First-principles data

At the r2SCAN level, CaCo7Si3 (I4/mmm) shows an atomic volume of 12.7 Å³ per atom.

At the r2SCAN level, NaNbO2 (P-6m2) shows an atomic volume of 10.9 Å³ per atom. Experiment gives NaNbO2 (P63/mmc) a volume of 11.01 Å³/atom (diffraction).

At the r²SCAN+rVV10 level, ScHf2Ge4VSe12 (C2) shows an atomic volume of 24.4 Å³ per atom.

At the r2SCAN level, Zr3Ni6Be2 (Im-3m) shows an atomic volume of 13.1 Å³ per atom.

According to r2SCAN, Cs3In2Sb3 (Cmcm) has an atomic volume of 41.0 Å³ per atom.

At the r2SCAN level, NiIrSn (P6_3/mmc) shows an atomic volume of 14.7 Å³ per atom.

According to r²SCAN+rVV10, Ag2HgGeSe2S2 (C2) has an atomic volume of 24.0 Å³ per atom.

According to HSE06, ZnHf2O5 (Cmcm) has an atomic volume of 13.4 Å³ per atom.

According to r²SCANh, Mg3AsN (Imma) has an atomic volume of 14.8 Å³ per atom.

At the r2SCAN level, ScRu2OsAlSi3 (P-1) shows an atomic volume of 14.7 Å³ per atom.

At the HSE06 level, Ca5MgSnO8 (Immm) shows an atomic volume of 13.8 Å³ per atom.

According to r2SCAN, CaPt10Cu18Zn3 (P4/mmm) has an atomic volume of 13.3 Å³ per atom.

At the r2SCAN level, Cr3C6Sb2Te2 (P-3m1) shows an atomic volume of 18.7 Å³ per atom.

At the r2SCAN level, Ca12Si3O16(OH)4 (P2_12_12) shows an atomic volume of 12.2 Å³ per atom.

According to r²SCAN+D4, Li2WO2(OH)4 (C2/m) has an atomic volume of 8.3 Å³ per atom.

According to r2SCAN, KSr4Hf3Ti2ON9 (P4/nmm) has an atomic volume of 15.8 Å³ per atom.

According to vdW-DF-cx, LaBi3S8 (Cm) has an atomic volume of 23.7 Å³ per atom.

According to HSE06, ThGeO4 (P2_1/c) has an atomic volume of 13.2 Å³ per atom. Measurements on ThGeO4 (I41/amd) find a volume of 14.24 Å³/atom (diffraction).

According to HSE06, AlAs has an atomic volume of 23.0 Å³ per atom. As measured, it has a volume of 22.67 Å³/atom (diffraction).

According to r2SCAN, Fe (Fmmm) has an atomic volume of 12.3 Å³ per atom. Measurements on Fe (Im-3m) find a volume of 11.73 Å³/atom (diffraction).

At the r2SCAN level, Sn7Ge15IrO44(AsO4) (P1) shows an atomic volume of 13.2 Å³ per atom.

At the r2SCAN level, Hf3Te2 (I4/mmm) shows an atomic volume of 25.7 Å³ per atom.

According to r²SCAN+U, NaLa2SbO6 (P2_1/c) has an atomic volume of 13.9 Å³ per atom.

At the r2SCAN level, ordered ZnGa2Se2.5S1.5 (Cm) shows an atomic volume of 22.8 Å³ per atom.

At the r2SCAN level, Ti6IrSi (Pm-3) shows an atomic volume of 15.6 Å³ per atom.

At the r2SCAN level, BaGa2Se4 (Cccm) shows an atomic volume of 29.4 Å³ per atom.

According to r2SCAN, Na2Mg2Zr4Ru3 (I4/mmm) has an atomic volume of 21.6 Å³ per atom.

According to r²SCAN+rVV10, IrTe3 (Im-3) has an atomic volume of 27.8 Å³ per atom.

According to r2SCAN, NaZr6C2 (R-3m) has an atomic volume of 20.4 Å³ per atom.

According to PBEsol, LiY4AlSi2 (I4/mcm) has an atomic volume of 23.4 Å³ per atom.

According to r2SCAN, sillenite Bi12AlO20 has an atomic volume of 15.6 Å³ per atom.

According to r2SCAN, CaMgAl2Si2N6 (Pc) has an atomic volume of 11.1 Å³ per atom.